We ran QSGW with the vertex on ZnTe and found that its vertex-corrected QSGW band gap is 2.78 eV and its lowest direct QP bandgap (QSGW incl. vertex correction) is 2.78 eV. Measurements on it find a band gap of 2.3 eV (bulk) and a band gap of 2.3 eV (zincblende).
We ran QSGW with the vertex on chalcopyrite ZnSnAs2 (I-42d) and found that its vertex-corrected QSGW band gap is 0.85 eV and its lowest direct QP bandgap (QSGW incl. vertex correction) is 0.85 eV. Experimentally, it has a band gap of 0.73 eV (chalcopyrite, at Γ) and a band gap of 0.7 eV (polycrystal, thermal gap from Arrhenius slope of high-temperature conductivity).
When α-GeTe is calculated with QSGW with the vertex, the vertex-corrected QSGW band gap is 0.76 eV and the lowest direct QP bandgap (QSGW incl. vertex correction) is 1.11 eV. In the lab, it shows a band gap of 0.6 eV (distorted rock salt).
We ran QSGW with the vertex on GaP and found that its vertex-corrected QSGW band gap is 2.45 eV and its lowest direct QP bandgap (QSGW incl. vertex correction) is 2.96 eV. Experimentally, it has a band gap of 2.34 eV (zinc blende, 10 K) and a smallest direct gap of 2.78 eV (298 K, at zone centre).
We ran QSGW with the vertex on orthorhombic perovskite CaTiO3 and found that its vertex-corrected QSGW band gap is 4.76 eV and its lowest direct QP bandgap (QSGW incl. vertex correction) is 4.76 eV. Experimentally, it has a band gap of 3.6 eV (approximate) and a smallest direct gap of 3.5 eV (orthorhombic perovskite, Gamma-Gamma, approximate).
We ran QSGW with the vertex on ordered MgSe0.8S0.2 (Immm) and found that its vertex-corrected QSGW band gap is 3.77 eV and its lowest direct QP bandgap (QSGW incl. vertex correction) is 3.79 eV.
We ran QSGW with the vertex on Ga4GeSb2Te (I-42m) and found that its vertex-corrected QSGW band gap is 1.01 eV and its lowest direct QP bandgap (QSGW incl. vertex correction) is 1.01 eV.
When Cu2HgSnSe2S2 (C2) is calculated with QSGW with the vertex, the vertex-corrected QSGW band gap is 0.66 eV and the lowest direct QP bandgap (QSGW incl. vertex correction) is 0.66 eV.
When CdI2-type ZrSe2 is calculated with QSGW with the vertex, the vertex-corrected QSGW band gap is 1.29 eV and the lowest direct QP bandgap (QSGW incl. vertex correction) is 2.09 eV. In the lab, it shows a band gap of 1.2 eV and a smallest direct gap of 1.61 eV.
We ran QSGW with the vertex on ZrTaN3 (Pnma) and found that its vertex-corrected QSGW band gap is 0.71 eV and its lowest direct QP bandgap (QSGW incl. vertex correction) is 0.71 eV.
When CaSn2O3 (Pnma) is calculated with QSGW with the vertex, the vertex-corrected QSGW band gap is 3.17 eV and the lowest direct QP bandgap (QSGW incl. vertex correction) is 3.22 eV.
We ran QSGW with the vertex on NaLaOsH6 (F-43m) and found that its vertex-corrected QSGW band gap is 4.31 eV and its lowest direct QP bandgap (QSGW incl. vertex correction) is 4.49 eV.
We ran QSGW with the vertex on c-In2O3 and found that its vertex-corrected QSGW band gap is 3.94 eV and its lowest direct QP bandgap (QSGW incl. vertex correction) is 3.94 eV. When it is measured, the band gap is 2.7 eV (300 K, indirect) and the band gap is 2.9 eV (cubic bixbyite).
When MgZrO3 (R3c) is calculated with QSGW with the vertex, the vertex-corrected QSGW band gap is 7.95 eV and the lowest direct QP bandgap (QSGW incl. vertex correction) is 7.96 eV.
We ran QSGW with the vertex on ordered In0.5Ga0.5N (I-42d) and found that its vertex-corrected QSGW band gap is 1.98 eV and its lowest direct QP bandgap (QSGW incl. vertex correction) is 1.98 eV. In the lab, In0.5Ga0.5N (alloy, wurtzite, P63mc) shows a band gap of 1.75 eV (film, 295 K, optical absorption).
We ran QSGW with the vertex on CdZnSi2P4 (I-4) and found that its vertex-corrected QSGW band gap is 2.36 eV and its lowest direct QP bandgap (QSGW incl. vertex correction) is 2.36 eV.
When ZnGaPS (R3m) is calculated with QSGW with the vertex, the vertex-corrected QSGW band gap is 3.10 eV and the lowest direct QP bandgap (QSGW incl. vertex correction) is 3.15 eV.
We ran QSGW with the vertex on Be2PH (Pm) and found that its vertex-corrected QSGW band gap is 3.54 eV and its lowest direct QP bandgap (QSGW incl. vertex correction) is 3.56 eV.
We ran QSGW with the vertex on 4H-Ge and found that its vertex-corrected QSGW band gap is 0.65 eV and its lowest direct QP bandgap (QSGW incl. vertex correction) is 0.65 eV.
When Cd2OS (I-42d) is calculated with QSGW with the vertex, the vertex-corrected QSGW band gap is 1.99 eV and the lowest direct QP bandgap (QSGW incl. vertex correction) is 1.99 eV.
When InF (Pbcm) is calculated with QSGW with the vertex, the vertex-corrected QSGW band gap is 1.80 eV and the lowest direct QP bandgap (QSGW incl. vertex correction) is 2.19 eV.
When Ba4HfO6 (R-3c) is calculated with QSGW with the vertex, the vertex-corrected QSGW band gap is 6.17 eV and the lowest direct QP bandgap (QSGW incl. vertex correction) is 6.17 eV.
When orthorhombic Ca2Si (Pnma) is calculated with QSGW with the vertex, the vertex-corrected QSGW band gap is 0.80 eV and the lowest direct QP bandgap (QSGW incl. vertex correction) is 0.80 eV. As measured, it has a band gap of 0.9 eV (298 K).
We ran QSGW with the vertex on Hg2CdZnS4 (I-42m) and found that its vertex-corrected QSGW band gap is 1.70 eV and its lowest direct QP bandgap (QSGW incl. vertex correction) is 1.70 eV.